Calculated properties

With EAM (force field), we obtain for NiCuAl3 in #164 an elastic constant C44 of 17.44 GPa, a Poisson's ratio (Hill average) of 0.443, a longitudinal speed of sound in a polycrystal of 4.878 km/s, a transverse speed of sound in a polycrystal of 1.560 km/s and an elastic Debye temperature of 210.5 K. With PET-OMat-S (machine-learned potential), we obtain for YMn2Al3 in #191 a bulk modulus of 99 GPa. With DFT (PBEsol), we obtain for Zr3Cu4Ge2 in #189 (ε_[1-100] = -1%, uniaxial) a mean transverse strain of 0.310 %. Calculations on WMo3S3Se5 in P3m1 (+4.5% shear strain between [0001] and [1-100]) with PBE+D3(BJ) yield a mean distance to the nearest neighbour of 2.474 Å, a shortest distance from Mo to its first shell of neighbours of 2.407 Å and a longest distance from Mo to its first shell of neighbours of 2.525 Å. Calculations on Ga3Te2S in #164 (P-3m1 configuration, 17% heteroatomic pairs) with r2SCAN meta-GGA yield a density of 6.035 g/cm³, a mean distance to the nearest neighbour of 2.764 Å, a lattice constant a of 4.016 Å and a lattice constant c of 19.56 Å. Calculations on hexagonal close-packed cadmium with DFT-LDA yield a volume of 19.8 Å³/atom. In the lab, it shows a volume of 21.59 Å³/atom (diffraction). With r2SCAN meta-GGA, we obtain for MgCuO2 in #6 a density of states within about 0.4 eV of the Fermi level of 0.468 states/eV per atom, a spin polarisation near the Fermi level of -80.67 % and a largest spin moment on one atom of 0.626 μB. Calculations on Mg2YSbO2 in #139 (at a pressure of 4 GPa) with DFT (PBE) yield a density of states within about 0.2 eV of the Fermi level of 0.025 states/eV per atom. Calculations on Ga5BAsSb5 in #25 with DFT-LDA yield a density of states within about 0.4 eV of the Fermi level of 0.085 states/eV per atom. Calculations on Na3CuI4 in #215 with WC yield a calculated smallest direct gap of 2.138 eV. Calculations on Y2VPO8 in #119 with r2SCAN meta-GGA yield a calculated smallest direct gap of 3.372 eV. With rVV10, we obtain for WTa3Se4Te4 in #156 a density of 8.542 g/cm³, a mean distance to the nearest neighbour of 2.706 Å, a lattice constant a of 3.572 Å, a lattice constant c of 27.32 Å and a mean distance from the Ta site to its 6 nearest neighbours of 2.755 Å. With PET-OMat-S (machine-learned potential), we obtain for AgTaW2 in #35 a formation energy of 0.22 eV/atom. With PET-OMat-S (machine-learned potential), we obtain for PbSiC2 in P3m1 (-1% biaxial strain in the (0001) plane) an energy relative to the unstrained cell of 2.967 meV/atom and a mean in-plane stress, positive in tension of -3.277 GPa. Calculations on SrHfO3 (strontium hafnate) in #194 with DFT (PBEsol) yield a volume of 14.4 Å³/atom. With MACE-MPA-0+D3(BJ) (machine-learned potential), we obtain for ordered HgS0.6Se0.4 in #160 (+1% (0001) biaxial strain) a volume of 27.8 Å³/atom. With revPBE, we obtain for Zr2NiAuIn in #65 (strained +3.6% in shear between [001] and [010]) a density of states within about 0.2 eV of the Fermi level of 0.629 states/eV per atom, an energy relative to the unstrained cell of 5.136 meV/atom and a shear stress of 2.389 GPa. With rVV10, we obtain for Sn7Si5 in P3m1 (remark: doubtful: the k-mesh, or the interpolation on it, may be too coarse) a density of states within about 0.4 eV of the Fermi level of 0.196 states/eV per atom. Calculations on an isolated sheet of ordered AlSe0.5S0.5 (biaxial strain ε_∥ = +3%) with DFT (PBEsol) yield an electron affinity of 4.11 eV. Calculations on FeAsO4 (ferric arsenate) in #63 with PET-OMat-S (machine-learned potential) yield a bulk modulus of 85 GPa. With r²SCAN+rVV10, we obtain for CdSnS2 in R3m (-0.75% uniaxial strain along [1-100]) an electron effective mass of 0.37 m_e. With DFT (PBE), we obtain for ordered Sn0.5Ge0.5O2 in #65 a lowest optical phonon at the zone centre (negative if imaginary) of 40.58 cm⁻¹. Calculations on Pb4S2SeTe in #119 with DFT (PBE) yield a volume of 30.1 Å³/atom. With GW (G0W0 from PBE), we obtain for SnSi2O6 in #5 a calculated smallest direct gap of 6.370 eV. Calculations on diamond (carbon) (+1.5% (111) biaxial strain) with DFT (PBE) yield an energy relative to the unstrained cell of 9.311 meV/atom and a mean in-plane stress, positive in tension of 17.28 GPa. Calculations on W3SnS7Se in #156 with GFN1-xTB (tight binding) yield an electron effective mass of 1.20 m_e. Calculations on ordered Al1.5Ga0.5O3 in #8 (+4.5% (010) biaxial strain) with DFT (PBE) yield a lattice constant a of 12.64 Å, a lattice constant b of 2.928 Å, a lattice constant c of 5.978 Å, a density of 3.811 g/cm³, a mean distance to the nearest neighbour of 1.842 Å and a shortest distance from O to its first shell of neighbours of 1.776 Å. Calculations on CoCu in #194 with DFT (PBEsol) yield a volume of 10.9 Å³/atom. Calculations on KSbO3 (potassium metaantimonate) in #221 (at a pressure of 2 GPa) with DFT (PBEsol) yield a volume of 12.4 Å³/atom. Experiment gives KSbO3 (R-3) at ambient pressure a volume of 15.11 Å³/atom (diffraction). Calculations on TiRuSi2 in #31 with MACE-MPA-0 (machine-learned potential) yield a formation energy of -0.60 eV/atom. With r2SCAN meta-GGA, we obtain for akimotoite (MgSiO3) in R-3 (at 2.5 GPa) an electron effective mass of 0.41 m_e. Calculations on NbWO4 in P-6m2 with vdW-DF-cx yield a density of states within about 0.2 eV of the Fermi level of 0.423 states/eV per atom.